1. HgAl₂CSi (P3m1), at 3 GPa: PW91 (remark: doubtful) density of states within about 0.2 eV of the Fermi level 0.363 states/eV per atom
2. In6Sb5N (P31m), -2.4% biaxial strain in the (0001) plane: DFT-r2SCAN strain normal to the (0001) plane 1.287 %
3. alpha-CsCl (Pm-3m): PET-OMat-S (machine-learned potential) (remark: without LO-TO splitting) highest zone-center phonon frequency 74 cm⁻¹ [lab value: CsCl (Pm-3m): highest zone-centre phonon 101 cm⁻¹ (film, far-infrared transmission)]
4. MoSe₂, nanosheet: Stillinger-Weber (force field) (remark: without LO-TO splitting) highest zone-center phonon frequency 403 cm⁻¹
5. Ni₈Ge₃Si₅ (Pm), (001) in-plane biaxial strain of -2.25%, no out-of-plane cell relaxation: DFT-PBEsol mean distance to the nearest neighbour 2.257 Å, shortest distance from Si to its first shell of neighbours 2.234 Å, longest distance from Si to its first shell of neighbours 2.655 Å
6. β-Pb₃P₂O₈, (11-20) in-plane biaxial strain of +3%, no out-of-plane cell relaxation: DFT (LDA) mean electron effective mass 0.54 electron masses
7. fcc Ir: DFT-PBE density 22.09 g/cm³, mean distance to the nearest neighbour 2.734 Å, lattice constant a 3.867 Å, mean distance from the Ir site to its 12 nearest neighbours 2.734 Å [lab value: density 22.4 g/cm³ (from specific gravity), a = 3.839 Å (293 K)]
8. Sc₂GaAlO₆ (R3): DFT-PBEsol lowest optical phonon at the zone centre (negative if imaginary) 196.3 cm⁻¹, mean electronic relative permittivity 4.414, long-wavelength refractive index (mean over directions) 2.101, birefringence (extraordinary less ordinary index) -0.060